Compound; Symmetry; System; Functional; Remark; Result; measured
Ti3Cd2; R-3m; -; r2SCAN meta-GGA; -; net magnetization 0.5 μB per atom; -
cubic polonium(IV) oxide; Fm-3m, No. 225; -; PET-MAD-S 1.6+D3(BJ) (machine-learned potential); without LO-TO splitting; highest optical phonon frequency at Γ 462 1/cm; -
rhombohedral Zn3BeSeTe3; R3m, No. 160; -; r2SCAN meta-GGA; -; enthalpy of formation -0.5 eV/atom; -
tetragonal PtIrTiMg; I-4m2, No. 119; -; PBEsol+DMFT; -; "largest lasting magnetic moment of any d shell in the paramagnetic regime 0.037 Bohr magnetons; instantaneous d-shell moment (maximum over sites) 1.562 Bohr magnetons; quasiparticle mass renormalisation 1.081"; -
monoclinic zirconium oxide; C2/m, No. 12; -; DFT (PBEsol); without LO-TO splitting; highest optical phonon frequency at Γ 805 1/cm; ZrO2 (monoclinic, P21/c): highest zone-centre phonon 753 cm⁻¹ (powder, Raman spectroscopy)
monoclinic molybdenum diarsenide; C2/m, No. 12; C2/m starting geometry; HSE06 hybrid DFT; -; calculated bandgap 0.0 eV; band gap 0 eV (a metal, no gap)
RbKZnO2; I4mm; -; r2SCAN meta-GGA; -; reciprocal of the direction-averaged inverse hole effective mass 2.301 m_0; -
tetragonal CoCu2Sr2O2S2; I4/mmm, No. 139; -; r2SCAN meta-GGA; doubtful: the run may have ended in a false, metastable or unconverged electronic or spin state; lowest Γ-point phonon frequency excluding acoustic modes (imaginary reported as negative) 66.12 1/cm; -